* Rb3KSe2 (P-4m2): PET-MAD-S 1.6 (machine-learned potential) cell volume per atom 41.9 Å³/atom
* SrO2 (C2/c): PET-OMAD-S (machine-learned potential) cell volume per atom 14.7 Å³/atom [expt.: SrO2 (I4/mmm): volume = 13.76 Å³/atom (diffraction)]
* GeO2 (Fddd): PET-OMAD-S (machine-learned potential) cell volume per atom 10.5 Å³/atom [expt.: GeO2 (P42/mnm): volume = 9.26 Å³/atom (diffraction)]
* cubic Ba2TlTaO6 (Fm-3m, no. 225): SevenNet-l3i5 (machine-learned potential) cell volume per atom 15.6 Å³/atom
* tetragonal Pd5Ag (P4/mmm, no. 123): DFT (PBEsol) cell volume per atom 14.9 Å³/atom
* orthorhombic Ta3Mo (Immm, no. 71): PET-OMAD-S (machine-learned potential) cell volume per atom 17.0 Å³/atom
* monoclinic K2YBiS4 (P2/m, no. 10): r2SCAN meta-GGA cell volume per atom 26.6 Å³/atom
* orthorhombic PdF4 (Fdd2, no. 43), +2.4% equibiaxial strain in (001): DFT (PBEsol) cell volume per atom 12.9 Å³/atom [expt.: unstrained PdF4 (Fdd2): volume = 12.57 Å³/atom (diffraction)]
* cubic NbCo2Cu (Fm-3m, no. 225), +1.5% equibiaxial strain in (001): DFT (PBEsol) cell volume per atom 12.1 Å³/atom
* WCo2B4 (Immm): HSE06 hybrid DFT cell volume per atom 8.0 Å³/atom
* rock-salt PbSe: GFN1-xTB (tight binding) cell volume per atom 26.0 Å³/atom [expt.: volume = 28.45 Å³/atom (120 K, diffraction)]
* tetragonal Y2TiRh3 (P4/mmm, no. 123): PET-OMat-S (machine-learned potential) cell volume per atom 18.4 Å³/atom
* MgP4 (P21/c): DFT (PBEsol) cell volume per atom 19.3 Å³/atom [expt.: volume = 19.46 Å³/atom (diffraction)]
* SrAg2Se2 (P-3m1): r2SCAN meta-GGA cell volume per atom 24.8 Å³/atom
* hexagonal ordered Ta2Ga0.5In0.5C (P-6m2, no. 187): PET-OMat-S (machine-learned potential) cell volume per atom 15.1 Å³/atom
* Pb4SiGe5 (Cm): HSE06 hybrid DFT cell volume per atom 29.0 Å³/atom
* rhombohedral ordered Mg0.5Hg0.5O (R-3m, no. 166): HSEsol cell volume per atom 13.1 Å³/atom
* IrB (Cmcm): MACE-MPA-0 (machine-learned potential) cell volume per atom 11.3 Å³/atom
* cubic HfTaNbIr (F-43m, no. 216): HSE06 hybrid DFT cell volume per atom 17.2 Å³/atom
* orthorhombic Sc2AlN3 (Immm, no. 71), 4 GPa: BEEF-vdW cell volume per atom 10.4 Å³/atom
* rhombohedral NaNdSe2 (R-3m, no. 166): DFT (PBEsol) cell volume per atom 26.3 Å³/atom
* tetragonal AuCuIn4 (P4/mmm, no. 123), +0.5% equibiaxial strain in (110): PET-MAD-S 1.6 (machine-learned potential) cell volume per atom 22.4 Å³/atom
* monoclinic InGaAl4N3P3 (Cm, no. 8), ε_[100] = +1.5%, uniaxial: r2SCAN meta-GGA cell volume per atom 15.9 Å³/atom
* tetragonal Be4CdTe5 (I-4m2, no. 119): HSE06 hybrid DFT cell volume per atom 24.6 Å³/atom
* rhombohedral InTi2C (R3m, no. 160): HSE12 cell volume per atom 14.8 Å³/atom
* tetragonal Ti3Pd5 (P4/mmm, no. 123): EAM (force field) (remark: doubtful: it relaxed to a cell whose proportions differ from the given one's by over 8%) cell volume per atom 16.4 Å³/atom
* tetragonal VO (P4/nmm, no. 129): HSEsol cell volume per atom 8.4 Å³/atom [expt.: VO (Fm-3m): volume = 8.57 Å³/atom (diffraction)]
* monoclinic Mg2V2O7 (C2/m, no. 12): SCAN+rVV10 cell volume per atom 11.9 Å³/atom [expt.: Mg2V2O7 (P-1): volume = 12.13 Å³/atom (diffraction)]
* tetragonal IrCuSn4 (P4/mmm, no. 123): PET-OMat-S (machine-learned potential) cell volume per atom 22.3 Å³/atom
* trigonal AlPGeS (P3m1, no. 156): HSE06+D3 cell volume per atom 22.2 Å³/atom
* Rb3SeF (Pm-3m): DFT-LDA cell volume per atom 28.3 Å³/atom
* trigonal LuInGa2N4 (P3m1, no. 156): WC cell volume per atom 13.8 Å³/atom